Calculated properties

Calculations on SnPb5S3Te2Se (Cm) with PBEsol yield an atomic volume of 28.2 A^3/atom. Calculations on tetragonal Ba2InO3Br (P4/nmm) with r2SCAN yield an atomic volume of 20.2 A^3/atom. With PBEsol, we obtain for orthorhombic ordered Ta0.5Nb0.5Pd2 (Cmmm) (remark: doubtful: it relaxed to a cell whose proportions differ from the given one's by over 8%) an atomic volume of 15.6 A^3/atom. With PET-OMat-S (machine-learned potential), we obtain for K2NiF4-type Sr2MoO4 an atomic volume of 14.9 A^3/atom. Calculations on cubic Rb3BiS4 (I-43m) with r2SCAN yield an atomic volume of 33.2 A^3/atom. With MACE-MPA-0 (machine-learned potential), we obtain for orthorhombic NbPt2 (Immm) an atomic volume of 16.3 A^3/atom. Experiment gives it a volume of 15.60 Å³/atom (diffraction). Calculations on OsRuFe2P4 (Pm) with PBEsol yield an atomic volume of 12.1 A^3/atom. Calculations on monoclinic Pt3Ge2Si2 (C2/m) with PET-OMAD-S (machine-learned potential) yield an atomic volume of 16.4 A^3/atom. With MACE-MPA-0 (machine-learned potential), we obtain for rhombohedral ScNiPt3Au (R3m) an atomic volume of 16.4 A^3/atom. Calculations on tetragonal LaYO2Te (I4mm) with TM yield an atomic volume of 20.4 A^3/atom. Calculations on hexagonal Ti6CuSe2 (P-62m) with HSE06 yield an atomic volume of 15.6 A^3/atom. With PBEsol, we obtain for orthorhombic MnBiSe2Br (Pnma) (remark: not the ground state) an atomic volume of 24.8 A^3/atom. With LDA, we obtain for trigonal MgIn6Sn2 (P-3m1) an atomic volume of 24.8 A^3/atom. With r2SCAN, we obtain for tetragonal MgSc4Ag (P4/mmm) an atomic volume of 23.0 A^3/atom. With PBEsol, we obtain for monoclinic MgZn5S2Se4 (Cm) an atomic volume of 21.9 A^3/atom. With PET-OMat-S (machine-learned potential), we obtain for orthorhombic Ir5RhCo10 (C222) an atomic volume of 12.2 A^3/atom.